DFT results

| Crystal | Space group | Case | measured | Method | Remark | Result |
|---|---|---|---|---|---|---|
| K2AlInO4 | P2/m | on the lattice of K2ScInO4 | - | r²SCAN | - | avg. NN distance r<sub>NN</sub> 2.238 angstrom; ⟨d⟩ from the Al site to its 6 NNs 2.067 angstrom |
| chalcopyrite AgGaS2 | I-42d | - | static permittivity = 8.37 (chalcopyrite) | GGA-PBEsol | doubtful | static dielectric constant ε<sub>0</sub> 10.2 |
| ZnPbSn2S2Se2 | P2/m | - | - | PET-OMAD-S (machine-learned potential) | - | Hill shear modulus 20.91 GPa; polycrystalline Young's modulus (Hill) 55.62 GPa; highest Γ-point phonon frequency of the simulation cell 238.9 cm^-1; Hill-averaged Poisson ratio 0.330; longitudinal wave velocity of the polycrystalline aggregate 3.581 km s⁻¹; S-wave velocity of the polycrystalline material 1.804 km s⁻¹ |
| ZnInGaTeS3 | P1 | - | - | MACE-MPA-0 (machine-learned potential) | - | E<sub>f</sub> -0.59 eV per atom |
| trigonal Mg<sub>2</sub>CaAs<sub>2</sub> | P-3m1 | - | volume = 23.26 Å³/atom (diffraction) | PET-MAD-S 1.6 (machine-learned potential) | - | volume 23.3 Å³ per atom |
| MgCuZn3O5 | Imm2 | - | - | HSE | doubtful | calculated bandgap energy 1.42 eV |
| hexagonal V<sub>3</sub>ScB<sub>8</sub> | P6/mmm | - | - | GGA-PBEsol | - | E<sub>f</sub> -0.85 eV per atom |
| cubic AgY<sub>2</sub>Cd | Fm-3m | - | - | DFT-LDA | - | second-order elastic constant C<sub>44</sub> 39.54 GPa; Hill-averaged Poisson ratio 0.347; longitudinal wave velocity of the polycrystalline aggregate 3.941 km s⁻¹; S-wave velocity of the polycrystalline material 1.908 km s⁻¹; Debye temperature Θ<sub>D</sub> from the average sound velocity 224.2 K |
| rhombohedral In<sub>2</sub>B<sub>5</sub>Sb<sub>7</sub> | R3m | - | - | HSE | - | volume 21.8 Å³ per atom |
| gamma-titanium aluminide | P4/mmm | - | - | DFT-LDA | without LO-TO splitting | highest Γ-point phonon frequency 319 cm^-1 |
| orthorhombic ordered Ba<sub>0.5</sub>Sr<sub>0.5</sub>LaAg<sub>4</sub> | Immm | - | - | r²SCAN | without LO-TO splitting | highest Γ-point phonon frequency 148 cm^-1 |
| monoclinic In<sub>2</sub>Ca<sub>3</sub>As<sub>4</sub> | C2/m | - | - | r²SCAN+D3(BJ) | - | volume 27.3 Å³ per atom |
| cubic AlCuRhTi | F-43m | - | - | MS-B86bl | - | DOS near E<sub>F</sub> (about ±0.2 eV) 0.736 states/eV per atom; mean Fermi velocity ⟨v<sub>F</sub>⟩ 3.169 10⁵ m/s |
| orthorhombic Li<sub>3</sub>Na<sub>3</sub>TePo<sub>2</sub> | Imm2 | +0.75% uniaxial strain along [001] | - | GGA-PBEsol | - | volume 29.0 Å³ per atom |
| tetragonal Ni<sub>2</sub>YSiP | I4mm | - | - | MACE-MPA-0 (machine-learned potential) | - | second-order elastic constant C<sub>44</sub> 84.17 GPa; Hill-averaged Poisson ratio 0.266; longitudinal wave velocity of the polycrystalline aggregate 6.129 km s⁻¹; S-wave velocity of the polycrystalline material 3.461 km s⁻¹; Debye temperature Θ<sub>D</sub> from the average sound velocity 468.3 K |
| BaSiSe3 | C2/m | - | - | r²SCAN | - | mean distance between the Se site and its first-shell neighbors 2.270 angstrom |
| tetragonal GaAg<sub>2</sub>BO<sub>4</sub> | I-4 | +1.5% biaxial strain in the (001) plane | - | GGA-PBEsol | - | volume 11.2 Å³ per atom |
| tetragonal GaScCu<sub>2</sub>Se<sub>4</sub> | I-42m | - | - | r²SCAN | - | m<sub>e</sub>* 0.78 m0 |
| tetragonal Rh<sub>2</sub>KP<sub>2</sub> | I4/mmm | - | - | GGA-PBEsol | - | DOS near E<sub>F</sub> (about ±0.2 eV) 0.297 states/eV per atom; directionally averaged bare plasma frequency 3.508 eV; unscreened plasma energy in the basal plane 4.194 eV; free-carrier plasma energy in the c direction 1.322 eV; product of resistivity and electron mean free path, averaged over directions 23.38 10⁻¹⁶ Ω m²; basal-plane ρλ 16.32 10⁻¹⁶ Ω m² |
| trigonal IrLiO<sub>2</sub> | P-3m1 | - | - | r²SCAN+D3(BJ)-ATM | without LO-TO splitting | highest Γ-point phonon frequency 525 cm^-1 |
| ScZnAlO4 | R3m | +2.4% uniaxial strain along [0001] | - | rVV10 | - | elastic strain energy 4.194 meV per atom; uniaxial normal stress (compression negative) 5.149 GPa |
| rhombohedral AlSiTe | R-3m | +3% shear strain between [1-100] and [0001] | - | r²SCANh | - | calculated direct gap E<sub>g</sub>,dir 2.047 eV |
| rhombohedral Zn<sub>2</sub>Cu<sub>2</sub>CdSe<sub>5</sub> | R3m | - | - | r²SCAN | - | E<sub>f</sub> -0.51 eV per atom |
| trigonal SrNa<sub>2</sub>S<sub>2</sub> | P-3m1 | - | - | DFT-LDA | - | calculated direct gap E<sub>g</sub>,dir 2.941 eV |